First-principles data

| compound | symmetry | observed | method | volume [Å³ per atom] |
|---|---|---|---|---|
| RbSn₂F₃ | P3̄m1, #164 | - | r2SCAN+rVV10 | 20 |
| MgPd₂Sn | P6₃/mmc, #194 | - | r2SCAN | 18 |
| PtGa | Pnma, #62 | - | PBEsol | 16 |
| 1T-Sc₂CCl₂ | - | - | rev-vdW-DF2 | 18 |
| LiMgIn4 | P4/mmm | - | r2SCAN | 23 |
| AuPO4 | Ibam | - | vdW-DF3-opt2 | 13 |
| Ba₂As₂O₇ | C2, #5 | - | r2SCAN | 18 |
| wolframite-type MgWO₄ | P2/c, #13 | volume 11.00 Å³/atom (diffraction) | HSE06 | 11 |
| Y₂SnSbTe₂ | P4̄m2, #115 | - | r2SCAN+rVV10 | 28 |
| PbBiO2Cl | I4mm | PbBiO2Cl (Cmcm): volume 19.49 Å³/atom (diffraction) | r2SCAN | 20 |
| TlSbS₂ | P2/c, #13 | TlSbS2 (P-1): volume 26.66 Å³/atom (diffraction) | r2SCAN+rVV10 | 27 |
| NaAu₃Bi₂ | P3m1, #156 | - | PBE | 26 |
| TlIF₆ | R3̄, #148 | - | r2SCAN+rVV10 | 16 |
| GeBrCl | Pc | - | optB88-vdW | 28 |
| CrB-type HfAl | Cmcm, #63 | - | r2SCAN | 19 |
| Y₃GaO₆ | Cmc2₁, #36 | - | r2SCAN | 13 |
| Th₂PoTe | Fm3̄m, #225 | - | r2SCAN+rVV10 | 29 |
| Lu₂HfSe₄ | Cmmm, #65 | - | r2SCAN+rVV10 | 24 |
| Al2ZrTe4Cl2 | P-3m1 | - | r2SCAN+D4 | 32 |
| Mg₄Pt₅ZnGe₅ | Pnma, #62 | - | r2SCAN | 17 |
| Pd2GaSb | P-6m2 | - | LDA | 18 |
| Na2MgZnP2 | Ibam | - | r2SCAN+rVV10 | 20 |
| K₃InBr₂Cl₂ | Cmmm, #65 | - | r2SCAN+rVV10 | 33 |
| Ca₃CdBr₈ | R3̄m, #166 | - | r2SCAN+rVV10 | 31 |